HfNbO4 (No. 141) by DFT-LDA => atomic volume 10.1 A^3/atom
Nb3Co4Si7 (Cmcm) by DFT (PBE) => atomic volume 13.7 A^3/atom
AuAg2Sn3 (Fmm2) by MACE-MPA-0 (machine-learned potential) => atomic volume 22.8 A^3/atom
PbSi3C2Ge2 (No. 156) by GFN1-xTB (tight binding) => atomic volume 17.0 A^3/atom
InGaSe2 (No. 160) by PBE+D3(BJ) => atomic volume 26.7 A^3/atom
AgAl (No. 187) by EAM (force field) (remark: doubtful: it relaxed to a cell whose proportions differ from the given one's by over 8%) => atomic volume 16.9 A^3/atom; vs observed: AgAl (R-3m): volume = 17.18 Å³/atom (diffraction)
CsCl-type LiHg (Pm-3m), +0.75% uniaxial strain along [110] by rVV10 => atomic volume 19.1 A^3/atom; vs observed: unstrained LiHg (Pm-3m): volume = 17.76 Å³/atom (diffraction)
InGaTe2 (P-6m2) by MACE-MPA-0+D3(BJ) (machine-learned potential) => atomic volume 31.6 A^3/atom
layered Li2MnO3, uniaxially strained by +1.6% along [010] by DFT-LDA => atomic volume 7.9 A^3/atom; vs observed: unstrained Li2MnO3 (C2/m): volume = 8.24 Å³/atom (diffraction)
Sn4S7Se (R3m), +0.75% uniaxial strain along [1-100] by DFT (PBE) => atomic volume 25.0 A^3/atom
In2PN (No. 156), at 1 gigapascals by AM05 => atomic volume 20.4 A^3/atom
GaAl2PAs2 (P3m1) by GFN1-xTB (tight binding) => atomic volume 22.1 A^3/atom
wurtzite zinc oxide by DFT-LDA => atomic volume 11.5 A^3/atom; vs observed: volume = 11.90 Å³/atom (293 K, diffraction)
Si3GeO8 (No. 5) by DFT (PBEsol) => atomic volume 14.8 A^3/atom
Co2PdNiP2 (No. 189) by DFT (PBE) => atomic volume 11.8 A^3/atom
Ru5Rh (P-3m1), -1.2% biaxial strain in the (0001) plane by DFT (PBE) => atomic volume 13.6 A^3/atom
RbLi4La (No. 191) by MACE-MPA-0 (machine-learned potential) (remark: doubtful: it relaxed to a cell whose proportions differ from the given one's by over 8%) => atomic volume 36.9 A^3/atom
Ga3Te2S (P-3m1), P-3m1 order with 17% unlike pairs by PET-MAD-S 1.6 (machine-learned potential) => atomic volume 22.8 A^3/atom
rocksalt rubidium chloride (No. 225) by MACE-MPA-0 (machine-learned potential) => atomic volume 37.0 A^3/atom; vs observed: volume = 35.63 Å³/atom (diffraction)
PtCu (No. 59) by PET-OMat-S (machine-learned potential) => atomic volume 13.9 A^3/atom
KAg2AsO4 (No. 121) by DFT-LDA => atomic volume 14.3 A^3/atom; vs observed: volume = 15.42 Å³/atom (293 K, diffraction)
cubic strontium zirconate, at 4.5 gigapascals by rigid-ion Morse (force field) => atomic volume 14.1 A^3/atom; vs observed: SrZrO3 (Pnma) at ambient pressure: volume = 13.79 Å³/atom (diffraction)
InAlO3 (No. 160), -2% (11-20) biaxial strain by MACE-MPA-0 (machine-learned potential) => atomic volume 11.0 A^3/atom
Zr3Nb2C5 (No. 139) by PET-MAD-S 1.6 (machine-learned potential) => atomic volume 12.3 A^3/atom